{"compound": "ordered Ga₀.₂Al₀.₈As₀.₄Sb₀.₆", "space_group": "Cm, no. 8", "method": "HSE", "E_f [eV atom⁻¹]": -0.38}
{"compound": "Pb₂GeBr₆", "space_group": "P-31m, no. 162", "method": "SG4", "me* [mₑ]": 0.38}
{"compound": "Y₂ScAs₂", "space_group": "P4/mbm, no. 127", "system": "neutral native As interstitial, periodic cell with 30 atoms", "method": "r²SCAN", "DOS within ~0.4 eV of EF [states/eV per atom]": 0.567}
{"compound": "ordered Sn₀.₂Ge₀.₈S₀.₆Te₀.₄(11-20) surface", "space_group": "R3m, no. 160", "system": "d_slab = 4.0 Å", "method": "GGA-PBEsol", "computed bandgap energy [eV]": 1.03}
{"compound": "Hf₂CrN₃(001) surface", "space_group": "I4/mmm, no. 139", "system": "d_slab = 19.7 Å", "method": "r²SCAN", "E_surf [J/m2]": 1.11}
{"compound": "VPd3", "space_group": "Pm-3m", "observed": "VPd3 (I4/mmm): longitudinal speed of sound 5.14 km/s (by ultrasonic measurement, on a polycrystal), transverse speed of sound 2.66 km/s (by ultrasonic measurement, on a polycrystal)", "method": "MEAM (force field)", "longitudinal wave velocity of the polycrystalline aggregate [km/s]": 5.380, "speed of sound (shear waves, polycrystal) [km/s]": 2.463, "θD^el [K]": 339.1}
{"compound": "KCoCl₃", "system": "(10-10)-oriented slab, roughly 12 angstroms thick, using the ordered phase's crystallographic axes, outermost potassium atoms replaced by cesium", "method": "r²SCAN", "E_vac − E_VBM [eV]": 4.73}
{"compound": "ordered Cd₀.₅Hg₀.₅S₀.₅Se₀.₅(11-20) surface", "space_group": "P3m1, no. 156", "system": "d_slab = 10.6 Å", "method": "LDA", "computed smallest valence-to-conduction band gap at the same k-point [eV]": 0.913}
{"compound": "4H-Ag", "system": "Cu substitutional (site 2 of 2), on 1 of 36 sublattice sites", "method": "r²SCAN", "DOS within ~0.4 eV of EF [states/eV per atom]": 0.264}
{"compound": "Cs2PdH2", "space_group": "I4/mmm", "system": "Sr substituting for Cs, 1 in 10", "method": "PET-OMat-S (machine-learned potential)", "energy of substitution [eV]": -0.63}
{"compound": "ZrAu₄", "space_group": "I4/mmm, no. 139", "method": "GGA-PBEsol", "remark": "doubtful: a reported test of magnetic order or of stability may not show what is said of it", "DOS within ~0.4 eV of EF [states/eV per atom]": 0.477, "arithmetic mean of the Voigt and Reuss shear moduli [GPa]": 27.08, "modulus of elasticity (Hill average) [GPa]": 77.00}
{"compound": "Hf₄Co₇Si₆", "space_group": "Im-3m, no. 229", "method": "LDA", "DOS within ~0.4 eV of EF [states/eV per atom]": 0.497}
{"compound": "CsTlF₂(001) surface", "space_group": "C2/m, no. 12", "system": "d_slab = 16.2 Å", "method": "LDA", "electron affinity [eV]": 2.03}
{"compound": "RuIrCuAl(110) surface", "space_group": "P4mm, no. 99", "system": "d_slab = 8.1 Å", "method": "GGA-PBEsol", "DOS within ~0.2 eV of EF [states/eV per atom]": 0.829}
{"compound": "LiSr3Ru2O9", "space_group": "P-3", "system": "Ca substituting for Sr (site 1 of 2), 1 in 9", "method": "GGA-PBEsol", "remark": "doubtful: the cell's symmetry or starting geometry may have kept it from a lower structure", "energy of substitution [eV]": 0.46}
{"compound": "ZrNi2Si", "space_group": "P63/mmc", "system": "(10-10) surface, 3.4 Å film", "method": "BEEF-vdW", "DOS within ~0.2 eV of EF [states/eV per atom]": 0.787}
{"compound": "Y4RuIr2", "space_group": "R-3m", "system": "(10-11) surface, 8.1 Å film", "method": "HSEsol", "remark": "doubtful: it includes the strain energy of another functional's geometry", "E_surf [J/m2]": 1.50}
{"compound": "MgLa₁₄Bi", "space_group": "P4/mmm, no. 123", "method": "HISS", "DOS within ~0.4 eV of EF [states/eV per atom]": 1.093}
{"compound": "Sc8TeSe3", "space_group": "Amm2", "method": "PET-OMat-S (machine-learned potential)", "speed of sound (shear waves, polycrystal) [km/s]": 2.959, "θD^el [K]": 357.7}
{"compound": "ordered TaMoS₂.₅Se₁.₅", "space_group": "P3m1, no. 156", "system": "neutral Se vacancy (site 2 of 3), periodic cell with 48 atoms", "method": "rVV10", "remark": "doubtful: the cells may differ in a second way, such as a distortion that only some of them made, so their differences needn't come from the stated change", "DOS within ~0.4 eV of EF [states/eV per atom]": 0.449}
{"compound": "Cd2Zn4S2TeSe3", "space_group": "C2", "method": "Stillinger-Weber (force field)", "incompressibility [GPa]": 75}
{"compound": "pyrochlore Cd₂Ta₂O₇", "observed": "band gap 3.35 eV", "method": "HSE", "computed bandgap energy [eV]": 3.64}
{"compound": "Ti₂Sn₃Se₁₀", "space_group": "P-1, no. 2", "method": "HSE06+D3(BJ)", "DOS within ~0.4 eV of EF [states/eV per atom]": 0.219}
{"compound": "Ca₅MgTe₅S", "space_group": "Cm, no. 8", "method": "HSE", "remark": "doubtful", "me* [mₑ]": 0.36}